Q: What does LDA (VWN) give for silicon(111) surface (15.7 Å film, hydrogen-capped)?
A: The theoretical smallest valence-to-conduction band gap at the same k-point is 1.562 eV.
Experiment gives bulk Si (Fd-3m) a smallest direct gap of 3.4 eV (300 K).

Task: estimate the HSE06@PBE result for a 2D form of In2SeS in Cm, No. 8 (2 layers).
Answer: theoretical smallest valence-to-conduction band gap at the same k-point 1.943 eV

Q: What does r2SCAN+D3(BJ) give for ScCu2GaO4(11-20) surface in P-3m1, No. 164 (7.7 Å film)?
A: The theoretical smallest valence-to-conduction band gap at the same k-point is 1.301 eV.

Task: estimate the DFT (LDA) result for hexagonal sodium bismuthide(0001) surface in P63/mmc, No. 194 (19.3 Å film) (remark: doubtful: the gap is so narrow that the bands may be crossed or inverted).
Answer: theoretical smallest valence-to-conduction band gap at the same k-point 0.084 eV
In experiments on Na3Bi (bilayer (two triple layers), (001) oriented, P63/mmc), the band gap is 0.41 eV (few layers, film, 2 layers, 5 K, scanning tunnelling spectroscopy).

Task: estimate the HSE06@PBE result for the (100) surface of BaTa2O6 in Pbam (12.2 Å film).
Answer: theoretical smallest valence-to-conduction band gap at the same k-point 5.274 eV
In the lab, bulk BaTa2O6 (tetragonal, P4/mbm) shows a band gap of 3.8 eV.

Q: What does DFT-PBE give for HgZnS2(11-20) surface in R3m, No. 160 (4.0 Å film)?
A: The theoretical smallest valence-to-conduction band gap at the same k-point is 1.863 eV.

Task: estimate the HSE06@PBE result for a sheet of SnPtS4 in P2/m (2 layers).
Answer: theoretical smallest valence-to-conduction band gap at the same k-point 2.206 eV

Q: What does rev-vdW-DF2 give for a 2D form of SnGeSe2 in Pmc21, No. 26 (2 layers)?
A: The theoretical smallest valence-to-conduction band gap at the same k-point is 0.964 eV.

Q: What does optB86b-vdW give for SiGe2N4 in P21/m, No. 11?
A: The theoretical smallest valence-to-conduction band gap at the same k-point is 2.813 eV.

Task: estimate the HSE06@PBE result for a 2D form of antimony tribromide in C2/m, No. 12 (1 layer).
Answer: theoretical smallest valence-to-conduction band gap at the same k-point 3.409 eV

Task: estimate the DFT-HSE06 result for β-platinum(II) iodide(010) surface (8.5 Å film) (remark: doubtful: the step to a band edge, which was taken from another method's bands, may not hold here).
Answer: theoretical smallest valence-to-conduction band gap at the same k-point 0.859 eV

Task: estimate the vdW-DF-cx result for hafnium titanate(010) surface in Pc, No. 7 (15.0 Å film).
Answer: theoretical smallest valence-to-conduction band gap at the same k-point 2.835 eV

Task: estimate the HSE06@PBE result for LaSH(100) surface in P4/nmm, No. 129 (12.2 Å film).
Answer: theoretical smallest valence-to-conduction band gap at the same k-point 1.701 eV

Task: estimate the rev-vdW-DF2 result for a 2D form of HfSn2S5Se in Cm, No. 8 (2 layers).
Answer: theoretical smallest valence-to-conduction band gap at the same k-point 1.139 eV

Task: estimate the RPBE result for sodium metathioborate(110) surface in P21/c, No. 14 (8.5 Å film).
Answer: theoretical smallest valence-to-conduction band gap at the same k-point 2.102 eV

Task: estimate the PBE0@PBE result for yttrium niobate in P21, No. 4.
Answer: theoretical smallest valence-to-conduction band gap at the same k-point 5.579 eV
When YNbO4 (C2/c) is measured, the band gap is 4.1 eV.

Task: estimate the DFT-PBE result for ScBS3(100) surface in I-4m2, No. 119 (3.4 Å film).
Answer: theoretical smallest valence-to-conduction band gap at the same k-point 1.066 eV

Task: estimate the rev-vdW-DF2 result for a 2D form of W2MoS4Se2 in Cm, No. 8 (1 layer).
Answer: theoretical smallest valence-to-conduction band gap at the same k-point 1.789 eV

Q: What does DFT-PBE give for the (11-20) surface of MgCdZnO3 in P3m1 (4.7 Å film)?
A: The theoretical smallest valence-to-conduction band gap at the same k-point is 1.188 eV.

Task: estimate the HSE06@PBE result for zinc-blende aluminum nitride(110) surface (9.3 Å film).
Answer: theoretical smallest valence-to-conduction band gap at the same k-point 4.194 eV
As measured, AlN (F-43m) has a smallest direct gap of 5.93 eV (film, spectroscopic ellipsometry).

Task: estimate the rev-vdW-DF2 result for a sheet of InBr in Cmcm (3 layers).
Answer: theoretical smallest valence-to-conduction band gap at the same k-point 1.585 eV
As measured, bulk InBr (Cmcm) has a smallest direct gap of 2.33 eV (2 K, polarised reflection).

Task: estimate the PBE+D3 result for Al4GeO8 in C2/m, No. 12.
Answer: theoretical smallest valence-to-conduction band gap at the same k-point 3.987 eV

Task: estimate the HSE06@PBE result for the (001) surface of AgReO4 in I41/a (5.7 Å film).
Answer: theoretical smallest valence-to-conduction band gap at the same k-point 3.886 eV

Task: estimate the DFT-HSE06 result for Mg4TeSe3(11-20) surface in R3m, No. 160 (4.3 Å film).
Answer: theoretical smallest valence-to-conduction band gap at the same k-point 3.865 eV

Q: What does DFT-HSE06 give for aluminum arsenide(110) surface (4.1 Å film)?
A: The theoretical smallest valence-to-conduction band gap at the same k-point is 2.898 eV.
When bulk AlAs (zincblende, F-43m) is measured, the smallest direct gap is 3.14 eV (300 K, transmission).

Q: What does DFT-HSE06 give for Ge5STe4(010) surface in Cm, No. 8 (6.1 Å film) (remark: doubtful)?
A: The theoretical smallest valence-to-conduction band gap at the same k-point is 0.768 eV.

Task: estimate the DFT-PBEsol result for zinc oxide(10-10) surface (8.4 Å film).
Answer: theoretical smallest valence-to-conduction band gap at the same k-point 0.996 eV
In experiments on bulk ZnO (wurtzite, P63mc), the band gap is 3.35 eV (300 K, direct).

Task: estimate the DFT-r2SCAN result for GaAlBi2(11-20) surface in P3m1, No. 156 (8.9 Å film).
Answer: theoretical smallest valence-to-conduction band gap at the same k-point 0.935 eV

Task: estimate the DFT-r2SCAN result for ZrSSe in Imma, No. 74.
Answer: theoretical smallest valence-to-conduction band gap at the same k-point 0.359 eV

Task: estimate the HSE06@PBE result for α-quartz GeO2 in P3221.
Answer: theoretical smallest valence-to-conduction band gap at the same k-point 5.117 eV
As measured, it has a band gap of 6.6 eV (hexagonal, quartz type).

Task: estimate the HSE06@PBE result for Ga2S2Se(010) surface in Cc, No. 9 (9.8 Å film).
Answer: theoretical smallest valence-to-conduction band gap at the same k-point 2.519 eV

Q: What does rev-vdW-DF2 give for a 2D form of GeSb2Se4 in R3m, No. 160 (1 layer) (remark: doubtful: the gap is so narrow that the bands may be crossed or inverted)?
A: The theoretical smallest valence-to-conduction band gap at the same k-point is 0.410 eV.